First-principles data

compound	symmetry	case	theory	work function φ [eV]	measured
orthorhombic Sn4Pt	Ccce, no. 68	(001) surface, slab thickness = 12.8 Å	DFT-r2SCAN	4.36	Sn4Pt (orthorhombic Sn4Pt, Ccce): work function = 4.7 eV (film, (010) face, photoemission secondary electron cut-off)
Mg3Ag	-	slab cut parallel to the (0001) plane, about 12 Å thick, with cadmium in place of the outermost silver	DFT-PBEsol	3.99	-
tetragonal Pd2CaP2	I4/mmm, no. 139	(100) surface, slab thickness = 4.1 Å	r2SCAN+rVV10	4.05	-
MgScGe2	Amm2	(010) surface, 8.1 Å film	WC	4.05	-